At the r²SCAN+rVV10 level, Ba2BiInS5 (Cmc2_1, no. 36) shows a net spin moment of 0.0 μB/atom. At the r²SCAN+rVV10 level, Cs4AuBi3 (C2, no. 5) (no spin) shows a mean atomic volume of 46 Å^3/atom. At the r²SCAN+rVV10 level, Hf5SiBi3 (P6_3/mcm, no. 193) shows an E_form of -0.4 eV atom⁻¹. According to self-consistent phonons (a learned potential corrected by PBEsol, on DFT's structure as the potential relaxed it when warm), PbBr2 (P42/mnm) (temperature: 300) has a minimum static SCPH frequency in the superlattice at room temperature with a PBEsol-corrected potential of -8 1/cm, a static-limit frequency of the softest cell-doubling zone-boundary mode at room temperature from SCPH with a PBEsol-corrected interatomic potential of 10 1/cm, a static frequency ω of the lowest-lying q = 0 optical phonon at room temperature by SCPH on a PBEsol-corrected potential of -8 1/cm, a degree of anharmonicity σ at room temperature from SCPH, as relaxed with a machine-learning potential corrected to PBEsol of 0.43, a volume per atom at room temperature (SCPH, PBEsol-corrected ML potential) of 37.55 Å^3/atom and a lattice vibrational contribution to the free energy at room temperature within SCPH on a PBEsol-corrected potential of -99.5 meV/atom. Measurements on PbBr2 (Pnma) find a volume of 30.34 Å³/atom (diffraction). According to r²SCAN+rVV10, NaY3SiS7 (P6_3, no. 173) has a low-frequency dielectric constant of 15. According to r²SCAN+rVV10, LiSc2AuSn2 (P-4m2, no. 115) has a mean atomic volume of 22 Å^3/atom. At the HSE06 with spin-orbit coupling level, RbHSeO3 (P-1, no. 2) shows a valley splitting at the valence band maximum (HSE06) of 0.000 meV. According to r²SCAN with spin-orbit coupling, ordered Hg0.5Zn0.5O (P-4m2, no. 115) has an E_inv (r2SCAN, negative for inverted bands) of -0.75 eV. According to DFT-r2SCAN, KBeScTe3 (Cmcm) has a mass density of 4.36 g/cm^3, a signed distance to the hull of all other phases (positive above) of 19 meV/atom and a cohesive energy of 3.71 eV atom⁻¹. According to r²SCAN with independent particles and HSE06's gap, at long wavelengths, HgAsO3 (P-31m, no. 162) has a long-wavelength birefringence in the independent-particle approximation of 0.254 and a static refractive index in the independent-particle approximation of 2.01. At the DFT-r2SCAN level, Ra3BaPt2 (P-3m1, no. 164) shows a mass density of 6.86 g/cm^3, a signed distance to the hull of all other phases (positive above) of 3 meV/atom, a cohesive energy of 3.63 eV atom⁻¹ and an electronic density of states at the Fermi level N(E_F) of 0.44 per eV per atom. According to DFT-r2SCAN, Na3O(NO2) (Cmm2, no. 35) has an E_form of -1.1 eV atom⁻¹.